Calculated properties

According to PBEsol, B2 MgAu in Pm-3m has an average volume per atom of 17.3 Å³ per atom. Measurements on it find a volume of 17.31 Å³/atom (diffraction).

According to PBEsol, TaCoW2 in F-43m ((001) biaxial strain, ε = +1%) (remark: not the ground state) has an average volume per atom of 15.1 Å³ per atom.

At the CHGNet 0.3.0 (machine-learned potential) level, MgSi2 in R-3m shows an average volume per atom of 19.5 Å³ per atom.

At the PBE level, Mg4SeTe3 in P-4m2 shows an average volume per atom of 33.0 Å³ per atom.

At the LDA level, Nb2WMoSi8 in Cmm2 shows an average volume per atom of 13.7 Å³ per atom.

At the r2SCAN+D3(BJ)-ATM level, LuNaSSe in I4_1md shows an average volume per atom of 22.2 Å³ per atom.

According to PET-OMat-S (machine-learned potential), ordered AlAs0.25Sb0.75 in Cm has an average volume per atom of 28.4 Å³ per atom.

According to PBE, ScAlSi2O7 in C2 has an average volume per atom of 10.7 Å³ per atom.

According to PBE, Ga6AlN2As5 in Cm has an average volume per atom of 19.6 Å³ per atom.

At the r²SCAN level, CdPbSSe in Pmm2 shows an average volume per atom of 32.1 Å³ per atom.

At the PBEsol level, La2Ni4Zn3Ge3 in P6/mmm (+1.2% biaxial strain in the (0001) plane) shows an average volume per atom of 16.2 Å³ per atom.

According to PBE, HfMoN2 in P-6m2 has an average volume per atom of 11.0 Å³ per atom.

At the Tersoff (force field) level, ordered Ge0.7Si0.3 in R3m ((11-20) biaxial strain, ε = -0.5%) shows an average volume per atom of 21.6 Å³ per atom.

According to SevenNet-l3i5 (machine-learned potential), La3ScGe3 in P-6m2 (at 3 GPa) (remark: doubtful: it relaxed to a cell whose proportions differ from the given one's by over 8%) has an average volume per atom of 26.4 Å³ per atom.

At the PET-MAD-S 1.6 (machine-learned potential) level, HfTa2NbSi4 in Pmm2 shows an average volume per atom of 16.4 Å³ per atom.

According to MACE-MPA-0+D3(BJ) (machine-learned potential), AuBr in P42/ncm has an average volume per atom of 27.5 Å³ per atom. Measurements on AuBr (P42/ncm) find a volume of 28.02 Å³/atom (diffraction).

According to revPBE, HfCo3B2 in P6/mmm has an average volume per atom of 10.4 Å³ per atom. In experiments on it, the volume is 10.27 Å³/atom (diffraction).

According to MACE-MPA-0 (machine-learned potential), BaSrGa2As2 in Pm has an average volume per atom of 27.5 Å³ per atom.

At the PET-MAD-S 1.6 (machine-learned potential) level, ordered PbS0.5Se0.5 in P2/m ((010) biaxial strain, ε = +2%) shows an average volume per atom of 28.8 Å³ per atom.

According to PET-OMat-S (machine-learned potential), ZrTi9Ge6 in Amm2 (-1.6% biaxial strain in the (010) plane) has an average volume per atom of 16.2 Å³ per atom.

According to MACE-MPA-0 (machine-learned potential), MnVC2 in P-6m2 (-1% uniaxial deformation along [0001]) has an average volume per atom of 8.6 Å³ per atom.

At the PBE level, AgAl in R-3m (+0.8% uniaxial strain along [0001]) shows an average volume per atom of 17.0 Å³ per atom.

At the LDA level, Bi2Te in P-3m1 ((0001) biaxial strain, ε = +1.5%) shows an average volume per atom of 33.2 Å³ per atom.

At the r²SCAN level, Ta2WCN2 in Pm (+2.4% uniaxial strain along [001]) shows an average volume per atom of 11.5 Å³ per atom.

At the RPBE level, WMoN2 in Pmm2 shows an average volume per atom of 10.5 Å³ per atom.

At the PBEsol level, GeSi2O6 in C2 ((001) biaxial strain, ε = +0.5%) shows an average volume per atom of 13.2 Å³ per atom.

At the AM05 level, Y2ScAlO6 in P-6m2 shows an average volume per atom of 12.6 Å³ per atom.

At the PBE level, hafnium germanate in I4_1/a (-1.5% uniaxial deformation along [100]) shows an average volume per atom of 10.5 Å³ per atom. Measurements on unstrained HfGeO4 (I41/a) find a volume of 10.34 Å³/atom (diffraction).

At the LDA level, hafnium ditelluride in P-3m1 shows an average volume per atom of 27.4 Å³ per atom.

According to PBE, Y3Sc2InN6 in P3m1 has an average volume per atom of 13.4 Å³ per atom.

According to r²SCAN, Ca3Pb in Pm-3m (-0.8% uniaxial deformation along [001]) has an average volume per atom of 31.9 Å³ per atom.

At the PBEsol level, MgHfH3 in Cmcm shows an average volume per atom of 10.1 Å³ per atom.